DFT results

crystal  space group  system  functional  remark  result  measured
CaMgAsH  P4/nmm  -  r2SCAN  -  volume 18.4 Å³/atom  -
orthorhombic lutetium platinum phosphide LuPtP  Amm2  -  optB88-vdW  -  calculated band gap 0.00 eV  -
hexagonal HfSiO4 (hafnium silicate)  P6_3mc  -  PBEsol  -  calculated smallest direct gap 4.909 eV  -
1T-vanadium diselenide  -  -1.6% (0001) biaxial strain  r2SCAN+D3(BJ)  without LO-TO splitting  top optical phonon 329 cm-1  -
cubic rubidium palladium gold fluoride Rb2PdAuF6  Fm-3m  -  r2SCAN  -  volume 16.6 Å³/atom  -
CdZn3Se3Te  Pmm2  -  HSE06  -  calculated band gap 1.74 eV  -
KLi2P  R-3m  -  PBEsol  -  energy of formation -0.54 eV/atom  -
orthorhombic magnesium zinc telluride MgZn2Te3  Cmc2_1  -  PBEsol  -  density 5.009 g/cm³; mean distance to the nearest neighbour 2.657 Å; lattice constant a 13.14 Å; lattice constant b 7.581 Å; lattice constant c 7.161 Å; mean distance from Zn to its 4 nearest neighbours 2.633 Å  -
tetragonal strontium nickel arsenide SrNi2As2  I4/mmm  +3% (100) biaxial strain, out-of-plane dimension fixed  HSE06  -  calculated band gap 0.00 eV  unstrained SrNi2As2 (I4/mmm): band gap 0 eV (a metal, no gap)
orthorhombic hafnium tantalum tungsten carbide HfTaW2C4  Cmmm  in the HfTaNb2C4 lattice  r2SCAN  -  density of states within about 0.2 eV of the Fermi level 0.365 states/eV per atom  -
cubic Co4N (tetracobalt nitride)  Pm-3m  +1.5% (111) biaxial strain  r2SCAN+rVV10  -  net moment 1.35 μB/atom  -
blue gold (AuIn2)  -  -  BEEF-vdW  -  lowest optical phonon at the zone centre (negative if imaginary) 97.21 cm⁻¹  -
rhombohedral Ta4W intermetallic  R-3m  -  r2SCAN  -  volume 17.5 Å³/atom  -
La2AsTe  P4/mmm  -  r2SCAN  -  bulk modulus 65 GPa  -
monoclinic CaZn2PCl3  Pm  -  evGW0@r2SCAN  -  calculated band gap 3.68 eV  -
NaGaSnS4  I-4  -  mBEEF  -  volume 26.6 Å³/atom  -
trigonal BaZrAs2O8  P-3m1  -  HLE16  -  mean electronic relative permittivity 2.964; long-wavelength refractive index (mean over directions) 1.722; birefringence (extraordinary less ordinary index) -0.034  -
rhombohedral Ti3W3Au2 intermetallic  R32  -  PET-MAD-S 1.6 (machine-learned potential)  -  energy of formation -0.10 eV/atom  -
monoclinic Al2NP  Cm  -  PET-OMAD-S (machine-learned potential)  -  shear modulus (Hill average) 63.47 GPa; Young's modulus (Hill average) 162.6 GPa; Poisson's ratio (Hill average) 0.281; Vickers hardness (empirical estimate) 9.584 GPa; longitudinal speed of sound in a polycrystal 8.620 km/s; transverse speed of sound in a polycrystal 4.760 km/s  -
Ba2CrNbS5O  I4mm  -  LAK  not the ground state; doubtful: it includes the strain energy of another functional's geometry  energy of formation -1.81 eV/atom  -
hexagonal rubidium beryllium arsenide RbBeAs  P-6m2  -  HSE06  -  calculated band gap 1.47 eV  -
β′-molybdenum trioxide  -  under +6.75% shear between [010] and [001]  PBEsol  -  static permittivity 35.8  unstrained MoO3 (phase not stated): static permittivity 12 (77 K, at 10 kHz)
triclinic copper bismuth tungsten oxide CuBiW2O8  P1  +1% (001) biaxial strain, out-of-plane dimension fixed  r2SCAN  -  lowest optical phonon at the zone centre (negative if imaginary) 46.89 cm⁻¹; mean electronic relative permittivity 5.888; long-wavelength refractive index (mean over directions) 2.426  -
tetragonal rubidium potassium rhenium oxide RbK2ReO4  I-4  +1.6% (001) biaxial strain  LC-ωPBE  -  calculated smallest direct gap 9.254 eV; energy relative to the unstrained cell 2.075 meV/atom; mean in-plane stress, positive in tension 1.050 GPa  -
rhombohedral K2ZnGeCl6  R3  -  PBEsol  -  mean electron mass 0.81 m_e  -
rhombohedral rubidium rhodium telluride RbRhTe2  R-3m  -  r2SCAN  -  mean electron mass 0.23 m_e  -
Li2InGaSe4  I-42m  -  r2SCAN  -  volume 24.5 Å³/atom  -
pyrite-type platinum pernitride  -  +2.4% (001) biaxial strain  r2SCAN  doubtful  mean electronic relative permittivity 21.41; long-wavelength refractive index (mean over directions) 4.628  -
cubic NaAgLiRhH6  F-43m  -  PBEsol  doubtful: the cell and its end members may not have kept one structure  energy of mixing from Na2LiRhH6 and Ag2LiRhH6 in the Fm-3m structure -8.596 meV/atom  -
Zr6Ti4CuAg  I4/mmm  -  PET-MAD-S 1.6 (machine-learned potential)  -  lowest optical phonon at the zone centre (negative if imaginary) 75.88 cm⁻¹  -
PdPtAgGa  I4/mmm  -  HSE06  -  energy of formation -0.57 eV/atom  -
tetragonal Hg4Cu4As3P  I4mm  -  PET-OMAD-S (machine-learned potential)  -  lowest optical phonon at the zone centre (negative if imaginary) -36.05 cm⁻¹  -